{"formula": "AgAsSe2", "sg": "No. 166", "case": "at 2 gigapascals", "xc": "r²SCAN+D3(BJ)", "atomic volume [Å3/atom]": 20.5, "measured": "AgAsSe2 (R-3m) at ambient pressure: volume = 22.54 Å³/atom (diffraction)"}
{"formula": "Sn4Si4Te9S3", "sg": "No. 1", "xc": "LAK", "electron effective mass m* [m_e]": 0.49}
{"formula": "Nb6C5N", "sg": "No. 12", "xc": "DFT (r2SCAN)", "E_f [eV/atom]": -0.79}
{"formula": "W3NbS8", "sg": "No. 187", "xc": "GFN1-xTB (tight binding)", "elastic stiffness c33 [GPa]": 85.68, "elastic stiffness c44 [GPa]": 6.46}